[DFT-r2SCAN] GaAl5 in P-6m2, (11-20) surface, 5.7 Å film: near-Fermi-level density of states (DOS, window half-width ≈ 0.2 eV) = 0.372 states/eV per atom
[r2SCAN+SOC] WCuAl in P3112, (0001) surface, 10.6 Å film: near-Fermi-level density of states (DOS, window half-width ≈ 0.2 eV) = 0.638 states/eV per atom
[PBEsol+D3(BJ)] chalcopyrite MgSiP2, Ca at the Mg position, 1 in every 10 substituted: calculated largest eigenvalue gap in the neighborhood of the Fermi level = 1.212 eV, calculated occupied-unoccupied gap = 1.212 eV; vs experiment: undoped MgSiP2 (chalcopyrite, I-42d): band gap 2.34 eV (UV-vis-NIR transmittance)
[HSEsol] SrPdAuSn2 intermetallic in P4/nmm, tetragonal, (100) surface, 4.7 Å thick film: calculated E_gap = 0.00 eV
[r2SCAN+rVV10] TaSn4S5Se5 in Cm, monoclinic, two-dimensional crystal, 2 monolayers: near-Fermi-level density of states (DOS, window half-width ≈ 0.2 eV) = 0.111 states/eV per atom
[DFT (LDA)] GaAl6BN8 in P-4m2, tetragonal, Mg at the Al position (site 2 of 2), 1 in every 12 substituted: calculated largest eigenvalue gap in the neighborhood of the Fermi level = 3.136 eV, calculated occupied-unoccupied gap = 0.000 eV
[r2SCAN+SOC] Mg3HfAu4 intermetallic in P4/mmm, tetragonal, (110) surface, 4.6 Å thick film (remark: doubtful): near-Fermi-level density of states (DOS, window half-width ≈ 0.2 eV) = 0.614 states/eV per atom
[DFT-PBEsol] PtMn intermetallic in P4/mmm, tetragonal, Ag at the Mn position, 1 in every 16 substituted: near-Fermi-level density of states (DOS, window half-width ≈ 0.4 eV) = 0.628 states/eV per atom, spin polarisation near the Fermi level = 5.50 %, net spin magnetisation per cell = 3.672 μ_B, maximum local spin moment = 3.605 μ_B
[MACE-MPA-0+D3(BJ) (machine-learned potential)] Ba2PbSc4O9 in R-3m: VRH shear modulus G = 67.43 GPa, Young's modulus (Voigt–Reuss–Hill average) = 172.6 GPa, elastic modulus C11 = 237.0 GPa, elastic modulus C12 = 84.94 GPa, elastic modulus C13 = 65.03 GPa, elastic modulus C33 = 272.2 GPa
[optB88-vdW] ordered Hf0.6Zr0.4S1.6Te0.4 in P-3m1, trigonal, neutral Zr on the Hf site (site 2 of 2), 45-site supercell: near-Fermi-level density of states (DOS, window half-width ≈ 0.4 eV) = 0.255 states/eV per atom
[PBEsol+DMFT] iron aluminum silicide (FeAlSi) in I4mm, tetragonal, neutral Si-site vacancy, 27-site supercell: largest long-lived d-shell local moment in the paramagnetic state = 0.642 μ_B, maximum instantaneous local moment of a d shell = 1.700 μ_B
[DFT-r2SCAN] CsAgAu2Se2 in C2/m, neutral Cs vacancy, 36-atom cell: mean outward displacement of first-shell atoms from the defect site = -0.011 Å, greatest distance moved by any host atom = 0.044 Å